First-principles data

| crystal | space group | case | measured | theory | result |
|---|---|---|---|---|---|
| ScIn2BN4 | P3m1 | - | - | DFT-LDA | E_form -0.50 eV per atom |
| CsFeS2 | Immm | (001) biaxial strain, ε = +3% | - | DFT (PBE) | net magnetization 0.00 Bohr magnetons per atom |
| lanthanum oxide (La2O3) | P6/mmm | P321 before optimization | La2O3 (Ia-3): volume 18.62 Å³/atom (diffraction) | DFT (PBE) | average volume per atom 23.1 Å³/atom |
| HfMoS4 | - | 2D form, same cell size and shape as WMoS4 | - | BLYP | work function φ 5.73 eV |
| In3GaAl2N6 | P3m1 | (11-20) biaxial strain, ε = -2.4% | - | PET-OMat-S (machine-learned potential) | average volume per atom 13.1 Å³/atom |
| Nb3AsP2 | Cm | Cm ordering, 25% unlike pairs | - | PBE+D2 | near-Fermi-level density of states (DOS, window half-width ≈ 0.4 eV) 0.294 states/eV per atom |
| Ba2ZrPbO6 | P4/mmm | +2% uniaxial strain parallel to [001] | - | DFT (PBEsol) | mean strain normal to the load axis -0.412 % |
| Fe2Ga | Cmmm | - | - | DFT (PBEsol) | average volume per atom 11.8 Å³/atom |
| Hf3ZrN4 | Cmmm | (001) biaxial strain, ε = -1.5% | - | DFT (PBEsol) | near-Fermi-level density of states (DOS, window half-width ≈ 0.2 eV) 0.283 states/eV per atom; E_strained − E_unstrained 9.193 meV atom⁻¹; ⟨σ∥⟩ (tension positive) -8.804 GPa |
| MgZnO2 | P3m1 | P3m1 ordering, 33% unlike pairs | - | r2SCAN meta-GGA | E − E(P3m1 order, 17% unlike pairs) -1.681 meV atom⁻¹ |
| YHg | R-3m | - | - | DFT (PBEsol) | E_form -0.44 eV per atom |
| W2CGe | P63/mmc | - | - | rSCAN | near-Fermi-level density of states (DOS, window half-width ≈ 0.2 eV) 0.453 states/eV per atom |
| rhombohedral GeSe | R3m | - | - | MACE-MPA-0 (machine-learned potential) | GH 14.94 GPa; E_VRH 38.43 GPa; elastic modulus C11 80.88 GPa; elastic modulus C12 24.92 GPa; elastic modulus C13 23.64 GPa; elastic modulus C33 23.35 GPa |
| RbLaS2 | R-3m | - | - | DFT (PBEsol) | frequency of the lowest Γ-point optical mode (negative values denote imaginary frequencies) 69.01 cm-1; one-third of the trace of the high-frequency dielectric tensor 4.826; zero-frequency electronic refractive index (directional average) 2.197; birefringence Δn (ne − no) -0.273 |
| GaIn3O6 | Pm | +3% uniaxial strain parallel to [100] | - | mBJ | CBM effective mass 0.30 m₀ |
| matlockite-type BaFCl | - | - | - | GW (G0W0@PBE) | calculated smallest direct gap 8.199 eV |
| LuInGa2O6 | P-3m1 | - | - | r2SCAN meta-GGA | calculated VBM–CBM gap 2.26 eV |
| YSc2InN4 | Pmm2 | (001) biaxial strain, ε = -2% | - | DFT (PBEsol) | CBM effective mass 0.24 m₀ |
| ScMn5Sn2C2 | I4/mmm | (110) biaxial strain, ε = +0.75% | - | MACE-MPA-0 (machine-learned potential) | average volume per atom 13.5 Å³/atom |
| EuZnSiSe4 | Ama2 | (010) biaxial strain, ε = -0.5% | - | DFT-LDA | maximum spin magnetic moment on a single atom 6.622 μ_B; E_strained − E_unstrained 0.325 meV atom⁻¹; ⟨σ∥⟩ (tension positive) -0.376 GPa |
| Tl3AsS3 | R3m | (11-20) biaxial strain, ε = +1% | - | GW (G0W0@PBE) | calculated VBM–CBM gap 1.38 eV |
| AuInBr4 | C2/m | - | - | HSEsol | calculated VBM–CBM gap 1.48 eV |
| Ta2O5 | Cmmm | +2% uniaxial strain along [010] | - | CHGNet 0.3.0 (machine-learned potential) | frequency of the lowest Γ-point optical mode (negative values denote imaginary frequencies) 19.53 cm-1 |
| cristobalite-type BAsO4 | I-4 | - | - | DFT (PBEsol) | GH 40.67 GPa; E_VRH 96.75 GPa; elastic modulus C11 113.3 GPa; elastic modulus C12 -11.97 GPa; elastic modulus C13 44.15 GPa |